Computed values

crystal  symmetry  theory  result  observed
monoclinic PdPuCl6  C2/m, monoclinic  HSE  computed lowest direct bandgap 1.99 eV  -
tetragonal Nb2MoPd  P4/mmm, tetragonal  r²SCAN  NN Nb–Mo separation 2.74 Å; NN Nb–Pd separation 2.83 Å  -
rhombohedral trinickel tetraselenide (Ni3Se4)  R-3m, rhombohedral  r2SCAN+rVV10  volume 17 A^3/atom  Ni3Se4 (C2/m): volume 16.79 Å³/atom (diffraction)
monoclinic thallium(I) metaphosphate (TlPO3)  P2_1/c, monoclinic  r²SCAN  mean Tl Bader volume 30.0 Å3; mean P Bader volume 2.9 Å3; mean O Bader volume 16.3 Å3  -